{"formula": "Al2 S2 Se1", "sg": "No. 12", "xc": "HSE06+D3(BJ)", "remark": "doubtful", "electron band mass [m0]": 0.50}
{"formula": "Ni2 Pd1 Pt1 V2", "sg": "No. 25", "xc": "SevenNet-0 (machine-learned potential)", "aggregate shear-wave velocity VS [km s⁻¹]": 1.989, "Debye temperature from elastic wave velocities [K]": 285.3}
{"formula": "Rh2 Sc1 Si2", "sg": "No. 69", "xc": "DFT-LDA", "DOS near EF (about ±0.4 eV) [states/eV per atom]": 0.443}
{"formula": "Ge1 Mg1 P2", "sg": "No. 115", "case": "-1% uniaxial strain parallel to [100]", "lab value": "unstrained Ge1 Mg1 P2 (sphalerite, F-43m): density = 2.92 g/cm³ (298 K, X-ray)", "xc": "r2SCAN meta-GGA", "lattice constant c [Å]": 5.943, "theoretical density [g/cm³]": 3.031, "nearest-neighbor distance averaged over all atoms [Å]": 2.387, "shortest Mg nearest-neighbour distance [Å]": 2.493, "distance from Mg to its farthest first-shell neighbor [Å]": 2.497, "⟨ε⊥⟩ [%]": 0.197}
{"formula": "Pb2HgZnS4", "sg": "P3m1", "xc": "HISS", "electron band mass [m0]": 1.01}
{"formula": "Hf1 Li1", "sg": "No. 129", "xc": "r2SCAN meta-GGA", "remark": "doubtful", "average electron speed at the Fermi level [10⁵ m/s]": 3.739}
{"formula": "Ag2Te2Se", "sg": "C2/m", "xc": "r2SCAN meta-GGA", "remark": "without LO-TO splitting", "highest-frequency Γ mode without LO–TO splitting [1/cm]": 188}
{"formula": "Hg3 Pb1 Te5 Zn1", "sg": "No. 160", "case": "at the lattice parameters of CdHg3ZnTe5", "xc": "PET-OMAD-S (machine-learned potential)", "remark": "without LO-TO splitting", "highest-frequency Γ mode without LO–TO splitting [1/cm]": 193}
{"formula": "Cd1 Ga1 Sc1", "sg": "No. 187", "xc": "GGA-PBEsol", "elastic constant C13 [GPa]": 46.36, "elastic constant C33 [GPa]": 121.8, "elastic constant C44 [GPa]": 53.72, "direction-averaged Drude plasma frequency [eV]": 4.662, "bare in-plane plasma frequency ωp,ab [eV]": 4.358, "intraband plasma frequency ωp (E ∥ c) [eV]": 5.216}
{"formula": "NbMo2Al9", "sg": "Fmmm", "xc": "HSE06 hybrid DFT", "DOS near EF (about ±0.4 eV) [states/eV per atom]": 0.331}
{"formula": "C5 Hf1 Si2 W2", "sg": "No. 160", "xc": "r2SCAN+SOC", "remark": "doubtful: the average over energy may be far from the value at the Fermi level itself, and can even change the other way", "DOS near EF (about ±0.2 eV) [states/eV per atom]": 0.335}
{"formula": "Cu2MgSiS4", "sg": "Pc", "xc": "GGA-PBEsol", "formation energy per atom [eV per atom]": -0.74}
{"formula": "Cs1 N1 O3", "sg": "No. 59", "case": "under biaxial strain of -1% in the (100) plane", "lab value": "unstrained Cs1 N1 O3 (P31): volume = 17.70 Å³/atom (diffraction)", "xc": "SOGGA", "average volume per atom [Å³/atom]": 16.9}
{"formula": "Li1 Rh1 Si1 Ti1", "sg": "No. 216", "xc": "DFT-LDA", "wavenumber of the lowest-lying optical phonon at the Brillouin zone centre (negative if imaginary) [1/cm]": 254.2}
{"formula": "wolframite-type NiMoO4", "sg": "No. 13", "case": "under biaxial strain of +2% in the (010) plane", "xc": "HSE06 hybrid DFT", "remark": "not the ground state", "wavenumber of the lowest-lying optical phonon at the Brillouin zone centre (negative if imaginary) [1/cm]": 87.40}
{"formula": "Cl3 Cs1 Mg1", "sg": "No. 221", "case": "at the lattice parameters of CsCdCl3", "xc": "G0W0+BSE", "n(589 nm) with excitonic effects": 1.701}
{"formula": "N2 Si1 Sr1", "sg": "No. 122", "lab value": "N2 Si1 Sr1 (P21/c): band gap = 4.2 eV (powder, diffuse reflectance)", "xc": "HSE06 hybrid DFT", "calculated smallest direct gap [eV]": 4.818, "direction-averaged hole mass mh (harmonic mean) [m0]": 1.224}
{"formula": "wurtzite CdTe", "sg": "No. 186", "case": "[11-20], [1-100] shear strain component = +1.5%", "lab value": "CdTe (P63mc): band gap = 1.47 eV (film, UV-Vis absorption)", "xc": "mBEEF", "calculated smallest direct gap [eV]": 1.111}
{"formula": "Na1 Sc1 Te2", "sg": "No. 113", "lab value": "Na1 Sc1 Te2 (R-3m): band gap = 1.2 eV (powder, optical absorption)", "xc": "evGW@r2SCAN", "calculated electronic band gap [eV]": 2.23}
{"formula": "CdSnSeTe", "sg": "R3m", "xc": "DFT-LDA", "remark": "doubtful: the gap is so narrow that the bands may be crossed or inverted", "calculated smallest direct gap [eV]": 0.739}
{"formula": "bct Si", "sg": "I4/mmm", "case": "at 4 GPa", "lab value": "Si (Fd-3m) at ambient pressure: volume = 20.02 Å³/atom (300 K, diffraction)", "xc": "HSE06 hybrid DFT", "average volume per atom [Å³/atom]": 20.3}
{"formula": "Al1 In4 Sb5", "sg": "No. 160", "xc": "r2SCAN+rVV10+SOC", "formation energy per atom [eV per atom]": -0.20}
{"formula": "Ba3 Cl2 I1 P3 Sr3", "sg": "No. 8", "xc": "HSE12", "calculated smallest direct gap [eV]": 2.439}
{"formula": "galena (PbS)", "case": "under biaxial strain of -1% in the (111) plane", "lab value": "unstrained PbS (Fm-3m): volume = 26.15 Å³/atom (diffraction)", "xc": "GGA-PBEsol", "average volume per atom [Å³/atom]": 25.5}